First-principles data

r2SCAN run on MgLaAg2 (space group R-3m) finished: volume = 24.1 Å³/atom
PET-OMAD-S+D3(BJ) (machine-learned potential) run on Sr2GeO4 (space group P21/m), at 2 GPa finished: volume = 14.5 Å³/atom
MACE-MPA-0 (machine-learned potential) run on Pb2ZnSn3Se6 (space group C2/m) finished: volume = 28.0 Å³/atom
WC run on Rb2Na2SeTe (space group P4mm) finished: volume = 33.5 Å³/atom
PET-MAD-S 1.6+D3(BJ) (machine-learned potential) run on InAl3N4 (space group P3m1), +1.6% biaxial strain in the (0001) plane finished: volume = 11.8 Å³/atom
PET-OMAD-S (machine-learned potential) run on silicon (Si) (space group C2/m), +4.5% biaxial strain in the (001) plane finished: volume = 22.0 Å³/atom [measured: unstrained Si (Fd-3m): volume = 20.02 Å³/atom (298 K, diffraction)]
r2SCAN run on rock-salt ZnTe (space group Fm-3m) finished: volume = 23.5 Å³/atom [measured: ZnTe (F-43m): volume = 28.08 Å³/atom (diffraction)]
rVV10 run on HgSnS2 (space group P4/mmm) finished: volume = 23.6 Å³/atom
r2SCAN run on Mg2Cu3In (space group Cmmm) finished: volume = 15.5 Å³/atom
LDA run on Mg3ZnO4 (space group Cmmm), +2% biaxial strain in the (001) plane finished: volume = 9.5 Å³/atom
MS-PBEl run on Mn2CoSn (space group F-43m), -1% biaxial strain in the (111) plane finished: volume = 14.6 Å³/atom
SevenNet-0 (machine-learned potential) run on Ba2Cu3O5 (space group Cmmm) finished: volume = 15.5 Å³/atom